First-principles data

With DFT-LDA, we obtain for CaSnC<sub>2</sub>O<sub>6</sub> [R-3, no. 148] an E<sub>f</sub> of -2.10 eV atom⁻¹.
Calculations on Ba4RhP [C2/m] (-0.8% biaxial strain in the (001) plane) with r2SCAN meta-GGA yield a unit-cell parameter a of 15.94 Å, a b lattice parameter of 4.546 Å, a c lattice constant of 7.999 Å, a ρ of 3.957 g/cc, an average nearest-neighbor distance of 3.080 Å and a minimum first-shell coordination distance d<sub>min</sub> of P of 3.142 Å.
With PET-MAD-S 1.6 (machine-learned potential), we obtain for ScInTe2 [P-3m1] an elastic stiffness c44 of 22.14 GPa, a Hill-averaged Poisson ratio of 0.221, a polycrystalline longitudinal sound velocity of 3.199 km/s, a shear sound speed (polycrystalline) of 1.914 km/s and a Debye temperature from elastic constants of 200.2 K.
With HSE06 hybrid DFT, we obtain for ordered Sn<sub>2.5</sub>Si<sub>0.5</sub>N<sub>4</sub> [R-3m, no. 166] (on the lattice of Sn5GeN8) a theoretical min. direct gap of 1.382 eV.
Calculations on Ag<sub>2</sub>MnCl<sub>4</sub> [I-4, no. 82] with sX-LDA yield a directionally averaged hole effective mass (harmonic mean) of 1.184 m_e and a largest atomic spin magnetic moment of 4.685 μ_B.
With r2SCAN meta-GGA, we obtain for Ti<sub>7</sub>Rh<sub>6</sub> [R-3m, no. 166] a theoretical energy band gap of 0.00 eV.
Calculations on Ti<sub>3</sub>Pd<sub>3</sub>Si<sub>2</sub>Ge [P-6, no. 174] with HSE06 hybrid DFT (remark: doubtful: it includes the strain energy of another functional's geometry) yield an E<sub>f</sub> of -0.87 eV atom⁻¹.
Calculations on TiWO<sub>4</sub> [C2/m, no. 12] (on the lattice of TiVO4) with HSE06 hybrid DFT yield a theoretical energy band gap of 0.00 eV.
Calculations on Ag2CuInS4 [Aem2] with PET-OMat-S (machine-learned potential) yield a bulk modulus B<sub>0</sub> of 61 GPa.
Calculations on ordered Ga<sub>0.375</sub>Al<sub>0.625</sub>As [Cm, no. 8] (Cm order with 58% unlike pairs) with DFT-LDA (remark: doubtful: it includes the strain energy of another functional's geometry) yield a total energy with respect to the Cm configuration with 50% unlike-atom pairs of 0.439 meV/atom.
With DFT-LDA, we obtain for Rb<sub>4</sub>F<sub>3</sub>Br [Pmmm, no. 47] (remark: doubtful: it includes the strain energy of another functional's geometry) an E<sub>f</sub> of -2.51 eV atom⁻¹.
With DFT (PBEsol), we obtain for ScRu2Co [P4/mmm] a DOS within ~0.2 eV of E<sub>F</sub> of 1.420 states/eV per atom, an average v<sub>F</sub> of 3.134 10⁵ m/s, a degree of spin polarisation around E<sub>F</sub> of -14.29 % and a largest atomic spin magnetic moment of 0.458 μ_B.
Calculations on In<sub>3</sub>Se<sub>2</sub>S [P3m1, no. 156] (at 1.5 GPa) with HSE06+D3 yield a theoretical energy band gap of 1.33 eV.
Calculations on FeCoPtAu5 [Pmm2] with PET-OMat-S (machine-learned potential) yield a G<sub>VRH</sub> of 28.21 GPa, a Hill Young's modulus E<sub>H</sub> of 79.57 GPa, a Hill-averaged Poisson ratio of 0.410, a polycrystalline longitudinal sound velocity of 3.346 km/s, a shear sound speed (polycrystalline) of 1.304 km/s and a Debye temperature from elastic constants of 173.9 K.
Calculations on SrLa<sub>2</sub>Cu<sub>3</sub>Ag<sub>3</sub> [P-62m, no. 189] (-1.6% uniaxial strain along [11-20]) with r2SCAN meta-GGA yield a unit-cell parameter a of 7.880 Å, a c lattice constant of 3.944 Å, a ρ of 6.981 g/cc, an average nearest-neighbor distance of 2.794 Å, a minimum first-shell coordination distance d<sub>min</sub> of La of 3.204 Å and a longest La bond length in the first coordination shell of 3.295 Å.
With r2SCAN+D3(BJ), we obtain for C<sub>28</sub>H<sub>24</sub>N<sub>2</sub>O<sub>4</sub>S<sub>4</sub> [P-1, no. 2] (at 1 GPa) a volume of 9.5 Å³/atom. As measured, C28H24N2O4S4 (P-1) at ambient pressure has a volume of 10.78 Å³/atom (296 K, diffraction).